{"formula": "ordered Mg0.5Zn0.5Se0.5S0.5", "sg": "P3m1, trigonal", "xc": "DFT-r2SCAN", "lattice thermal conductivity along the most conductive direction at room temperature (BTE, r2SCAN) [W/m·K]": 18.91}
{"formula": "Heusler GaLiPd2(331) slab", "sg": "Fm-3m, cubic", "xc": "DFT-r2SCAN", "WF [eV]": 3.93}
{"formula": "CoGePa(210) slab", "sg": "Pnma, orthorhombic", "case": "spin polarisation off", "xc": "DFT-r2SCAN", "γ_surf [J/m2]": 1.40}
{"formula": "BSe3W", "sg": "P-3m1, trigonal", "xc": "DD-r2SCANH with spin-orbit coupling", "DD-r²SCANH Eg(min. direct) − Eg(fundamental) [eV]": 0.23}
{"formula": "CuAu-ordered CuInS2", "sg": "P-4m2", "xc": "DFT-r2SCAN", "mean atomic volume [Å3/atom]": 21.2, "measured": "CuInS2 (I-42d): volume = 21.22 Å³/atom (diffraction)"}
{"formula": "CuHg2InS4", "sg": "I-42m, tetragonal", "case": "temperature: 300, mass of: S, mass: 79.0", "xc": "Boltzmann equation in r2SCAN, with S's mass set to 79", "average phonon linewidth-to-frequency ratio at room temperature from the r2SCAN Boltzmann transport equation with the mass of one element modified [%]": 5.50, "coherence fraction κC/(κP + κC) at room temperature from r2SCAN BTE calculations with one element's mass modified [%]": 8.00, "four-phonon contribution to the total scattering rate of heat-carrying phonons at room temperature with one element's mass modified (BTE, r2SCAN) [%]": 34.0, "κ-weighted median phonon MFP at room temperature with mass substitution on one element (Boltzmann transport, r2SCAN meta-GGA) [nm]": 11.8}
{"formula": "La2MgO4", "sg": "P4_2/ncm, tetragonal", "xc": "r2SCAN, of the electrons alone, at long wavelengths", "birefringence": 0.085, "refr. index": 2.109}
{"formula": "B3BeNaO6", "sg": "Pna2_1, orthorhombic", "xc": "DD-RSH-CAM", "offset of the lowest direct gap above the band gap calculated with DD-RSH-CAM [eV]": 0.05}
{"formula": "HfTa2Sn", "sg": "P42/mmc", "xc": "DFT-r2SCAN", "formation energy from the elements [eV/atom]": -0.08}
{"formula": "CrMnNbO6", "sg": "P4_2nm, tetragonal", "xc": "r2SCAN+U", "bulk modulus B [GPa]": 231}
{"formula": "AsSc4Se3(01-11) slab", "sg": "P-3m1, trigonal", "xc": "DFT-PBEsol", "γ_surf [J/m2]": 1.01}
{"formula": "ordered Mg0.8Zn0.2Ti3N4", "sg": "P4/m, tetragonal", "xc": "DFT-r2SCAN", "transparency bandwidth above the lowest plasmon energy [eV]": 0.00, "width of the photon-energy interval showing hyperbolic behaviour [eV]": 0.00, "CIELAB chroma": 19, "CIE L*": 53, "redness (a*)": -5, "b* component in CIE L*a*b* color space": -19}